Compound  Space group  Case  Method  Remark  Result  expt.
tetragonal Mn3Cu3Sn2  P4mm, #99  -  PET-OMat-S (machine-learned potential)  -  ΔHf 0.07 eV atom⁻¹  -
orthorhombic Pb2SnTiO6  Pmm2, #25  +4.5% shear deformation between [100] and [010]  HSEsol  -  calculated VBM–CBM gap 2.99 eV  -
orthorhombic Al2ZrO5  Cmcm, #63  -  r2SCAN meta-GGA  -  calculated smallest direct gap 5.489 eV  -
Li2CuGaAs2  R3m  at 10 GPa  DFT (PBEsol)  -  electronic density of states near the Fermi level (within about 0.2 eV) 0.074 states/eV per atom  -
SnGeSe2  R-3m  -  PET-OMAD-S (machine-learned potential)  -  cell volume per atom 23.8 Å³/atom  -
ZrGeSiO6  P2  -  DFT (PBEsol)  -  electron band mass 0.74 m0  -
orthorhombic Co3PdSi8  Cmmm, #65  -  DFT (PBE)  -  electronic density of states near the Fermi level (within about 0.4 eV) 0.280 states/eV per atom  -
SnSi7  R3m  -  GFN1-xTB (tight binding)  doubtful: the gap is so narrow that the bands may be crossed or inverted  calculated VBM–CBM gap 0.13 eV  -
trigonal HgZnSSe  P3m1, #156  under biaxial strain of -0.5% in the (11-20) plane  PET-MAD-S 1.6 (machine-learned potential)  -  cell volume per atom 24.2 Å³/atom  -
Ti  Fm-3m  -1.5% biaxial strain in the (110) plane  DFT (PBE)  -  cell volume per atom 17.1 Å³/atom  unstrained Ti (P63/mmc): volume = 17.66 Å³/atom (diffraction)
monoclinic PtPdNi2Si4  Pm, #6  under biaxial strain of +2% in the (100) plane  DFT (PBE)  -  electronic density of states near the Fermi level (within about 0.2 eV) 0.300 states/eV per atom; elastic strain energy 9.132 meV atom⁻¹; mean biaxial stress (tension positive) 5.149 GPa  -
hexagonal PdPtP  P-62m, #189  -  DFT (PBE)  -  electronic density of states near the Fermi level (within about 0.2 eV) 0.602 states/eV per atom  -
wurtzite AlN  P63mc  +2.4% biaxial strain in the (11-20) plane  PBE+D3(BJ)  -  cell volume per atom 10.8 Å³/atom  unstrained AlN (P63mc): volume = 10.43 Å³/atom (diffraction)
GaAlPSb  Pmm2  -  GW (G0W0 from PBE)  doubtful: the step to a band edge, which was taken from another method's bands, may not hold here  calculated smallest direct gap 1.023 eV  -
orthorhombic CdHg3S3Se  Amm2, #38  -  PET-MAD-S 1.6 (machine-learned potential)  -  lowest optical phonon frequency at Γ (imaginary shown as negative) 17.42 cm-1  -
monoclinic SnSiO4  P2_1, #4  -  MACE-MPA-0 (machine-learned potential)  -  cell volume per atom 17.9 Å³/atom  -
CdSnSi2O7  C2  -  WC  doubtful: it includes the strain energy of another functional's geometry  ΔHf -2.19 eV atom⁻¹  -
hexagonal WO3  P6/mmm  -  DFT (PBEsol)  -  cell volume per atom 15.0 Å³/atom  volume = 14.99 Å³/atom (diffraction)
monoclinic Ga8Se7S  Cm, #8  +0.75% shear deformation between [100] and [010]  HSE06@PBE  -  calculated VBM–CBM gap 1.57 eV  -
monoclinic AlBP2  Pm, #6  +1% uniaxial strain parallel to [001]  DFT (PBE)  -  direction-averaged hole mass mh (harmonic mean) 0.365 m0; elastic strain energy 1.085 meV atom⁻¹; uniaxial normal stress (compression negative) 2.310 GPa  -
cubic Sr2ZrFeO6  Fm-3m, #225  -0.8% uniaxial strain parallel to [110]  DFT (PBEsol)  -  net magnetic moment μ 0.20 Bohr magnetons per atom  -
rhombohedral Sb2SSeTe  R3m, #160  -  PBE+D3(BJ)  without LO-TO splitting  highest Γ-point phonon frequency 230 cm-1  -
zinc-blende GaBi  F-43m  -  PBE+D3(BJ)  -  electronic density of states near the Fermi level (within about 0.2 eV) 0.096 states/eV per atom  -
monoclinic BaTaNb2O6  Cm, #8  -  MS2  -  electronic density of states near the Fermi level (within about 0.2 eV) 0.292 states/eV per atom  -